Compound & Space group & System & Functional & Volume per atom [Å³/atom] & experimental value \\
\hline
GaC & C2, #5 & - & r2SCAN+rVV10 & 14 & - \\
InVTe$_3$ & C2/m, #12 & - & r2SCAN+rVV10 & 30 & - \\
LaYNi$_2$Te$_5$ & C2, #5 & - & r2SCAN+rVV10 & 27 & - \\
CaAg$_2$S$_2$ & I4$_1$/amd, #141 & - & r2SCAN & 22 & - \\
MnFeIn2O6 & Pnma & - & r2SCAN+U+rVV10 & 12 & - \\
orthorhombic TlFeO(CO3) & Pca21, No. 29 & - & HSE06 & 15 & - \\
YFeBe & Pnma, #62 & nonmagnetic calculation & r2SCAN & 16 & - \\
KAl$_5$P$_4$Te$_2$ & I$\bar{4}$m2, #119 & - & r2SCAN & 24 & - \\
NiAs$_2$S$_4$ & C2/m, #12 & - & r2SCAN+rVV10 & 20 & - \\
Ca$_2$PdTe & Cmcm, #63 & - & r2SCAN & 28 & - \\
HfAlC & P3 & - & PBEsol & 14 & - \\
CaBiO(PO4) & P21/c & - & r2SCAN+rVV10 & 14 & - \\
BiGaO$_2$(CO$_3$) & P2$_1$/c, #14 & - & r2SCAN+rVV10 & 11 & - \\
Sr$_3$RhO$_5$ & Immm, #71 & - & r2SCAN & 15 & - \\
Na$_7$VO$_6$ & P2$_1$3, #198 & - & r2SCANh & 14 & - \\
WNiCu$_2$ & Pmm2, #25 & - & r2SCAN & 12 & - \\
yttrium(III) oxide & P6$_3$cm, #185 & - & r2SCAN & 15 & Y2O3 (Ia-3): volume 14.81 Å³/atom (diffraction) \\
AgGa & Pm$\bar{3}$m, #221 & nonmagnetic calculation & r2SCAN+rVV10 & 17 & AgGa (Pm-3m): volume 15.94 Å³/atom (diffraction) \\
tetraphosphorus decasulfide & Cc, #9 & - & r2SCAN+rVV10 & 30 & - \\
ZnFeO$_2$ & Cm, #8 & - & r2SCAN+U & 12 & - \\
Ag$_2$InGe & P2$_1$/m, #11 & - & r2SCAN & 20 & - \\
TiSbCO5 & Cmce & - & r2SCAN+U+rVV10 & 14 & - \\
NaAuHfO$_3$ & C2/m, #12 & - & r2SCAN & 14 & - \\
Zr$_2$Ir$_3$Pt$_3$ & Pmmm, #47 & - & PBEsol & 16 & - \\
NiRuTaTe$_2$ & Pnma, #62 & - & r2SCAN+rVV10 & 20 & - \\
MgFeGa & C2/c & - & r2SCAN & 15 & - \\
BeSi$_2$Sb$_2$ & Pmma, #51 & - & r2SCAN+rVV10 & 23 & - \\
RbNdTa$_2$O$_6$ & P$\bar{1}$, #2 & - & r2SCAN & 16 & - \\
ZrW2B4 & Immm & - & r2SCAN & 10 & - \\
Li$_2$RhGeO$_6$ & Pnn2, #34 & - & r2SCAN & 10 & - \\
GaGe & C2/m, #12 & nonmagnetic calculation & r2SCAN+rVV10 & 21 & - \\
CaFeVO4 & P21/c & - & r2SCAN+U & 11 & - \\